First-principles data

## Ga2Al3NP4 (R3m)
SevenNet-l3i5 (machine-learned potential) results
remark: without LO-TO splitting
ω_max(Γ): 630 cm-1

## C4Br2F6Te (C2/c, #15), pressurized to 4.5 GPa
HSE06+D3 results
atomic volume: 15 Å³ per atom

## CdSnAs2 (Pmm2)
r²SCAN results
atomic volume: 28 Å³ per atom

## Sn2YLaSb2O12 (P31m, #157), under biaxial strain of +0.75% in the (0001) plane
r²SCAN results
strain energy Es: 1.290 meV/atom
mean in-plane stress σ∥ (positive = tensile): 2.167 GPa

## TaYN2O (P3_221, #154)
GGA-PBEsol results
computed band gap Eg: 1.7 eV
measured: TaYN2O (alloy, Pnma): band gap = 2.1 eV (diffuse reflectance)

## Al2MgSiO6 (R-3, #148)
MACE-MPA-0 (machine-learned potential) results
heat of formation: -2.9 eV per atom

## AlNdSi2 (P-3m1, #164), under biaxial strain of +0.8% in the (0001) plane
GGA-PBEsol results
mean density of states in a window of roughly ±0.2 eV centred on EF: 1.617 states/eV per atom
electron spin polarization in an energy window around EF: 80.16 %
highest spin moment of any atom: 3.201 μ_B
strain energy Es: 1.328 meV/atom
mean in-plane stress σ∥ (positive = tensile): 1.269 GPa

## Nb2C (P-3m1, #164), under biaxial strain of -1% in the (11-20) plane
MACE-MPA-0 (machine-learned potential) results
atomic volume: 14 Å³ per atom

## AlNiTi6 (Pm-3, #200), under biaxial strain of +0.5% in the (001) plane
PET-OMAD-S (machine-learned potential) results
atomic volume: 15 Å³ per atom

## Al6Ta (C2/m, #12)
GGA-PBEsol results
elastic Debye temperature θD: 388.0 K

## TiSc2O3 (P-3m1, #164)
MACE-MPA-0 (machine-learned potential) results
C44: 86.33 GPa
Poisson's ratio (Hill): 0.322
polycrystalline longitudinal elastic wave velocity vl: 8.052 km s⁻¹
polycrystalline transverse sound velocity: 4.124 km s⁻¹
elastic Debye temperature θD: 619.9 K

## FeAc2NaSe6 (Fm-3m, #225)
r²SCAN results
crystal density: 6.654 g/cc
mean nearest-neighbor separation: 2.645 Å
a: 10.02 Å
Se-site bond distance averaged over the first neighbor shell: 2.393 Å

## ZnHg2STe2 (I-4m2, #119)
GGA-PBEsol results
computed band gap Eg: 0.0 eV

## C18H8B2N4O4 (P-1, #2), pressurized to 3 GPa
HSEsol results
effective mass of electrons: 1.91 mₑ

## fcc Rn
MGGAC results
effective mass of electrons: 0.34 mₑ

## Hf2LaKO6 (Amm2, #38)
PET-OMat-S (machine-learned potential) results
atomic volume: 14 Å³ per atom